In2GeHfO7 (Cm, no. 8); MACE-MPA-0 (machine-learned potential); volume 14.6 Å3/atom
HfSn2SiO8 (Pmmm, no. 47), under biaxial strain of -2% in the (001) plane; PBEsol; hole effective mass (harmonic mean over directions) 2.029 m0; E_strained − E_unstrained 18.69 meV atom⁻¹; mean in-plane normal stress in the tension-positive convention -13.45 GPa
MnCu7Bi4 (Amm2); SCAN; near-Fermi-level density of states (DOS, window half-width ≈ 0.4 eV) 0.379 states/eV per atom; near-E_F spin polarization -12.73 %; largest single-site spin moment (m_max) 3.848 μB
SrFe2Al2O7 (C2/c, no. 15); PBE+U; total magnetic moment per atom 0.00 μB per atom
Hf2ZrS4Se2, sheet, +1.6% uniaxial strain along a shortest lattice vector; r²SCAN; ionization potential (IP) 6.45 eV
CdMnTe2 (P-3m1, no. 164), uniaxial strain ∥ [0001]: -1%; MACE-MPA-0 (machine-learned potential); volume 27.1 Å3/atom
Rb2PbO3 (Cmc21, no. 36), under biaxial strain of -1% in the (001) plane; HSE06@PBE; theoretical lowest direct bandgap 2.751 eV
WMo3S4Se4 (P3m1), +2.4% biaxial strain in the (0001) plane, other dimensions held; GFN1-xTB (tight binding) (remark: doubtful: it relaxed to a cell whose proportions differ from the given one's by over 8%); theoretical lowest direct bandgap 0.845 eV
SnBr4 (P-43m); r2SCAN+D3(BJ); volume 36.4 Å3/atom [expt.: SnBr4 (P21/c): volume 38.96 Å³/atom (diffraction)]
AuGaS2 (P-6m2); PBE+D3(BJ); near-Fermi-level density of states (DOS, window half-width ≈ 0.2 eV) 0.282 states/eV per atom
GeSi5 (C2/m, no. 12), under biaxial strain of +1.2% in the (100) plane; PBEsol; longest Ge–neighbour distance in the first coordination sphere 2.423 Å; out-of-plane strain ε_⊥ for the (100) orientation -0.823 %
ordered AlSe0.25S0.75 (P-3m1, no. 164), ordered, space group P-3m1, 17% unlike pairs; PBEsol0 (remark: doubtful: it includes the strain energy of another functional's geometry); ΔE relative to the P3m1 configuration 0.031 meV atom⁻¹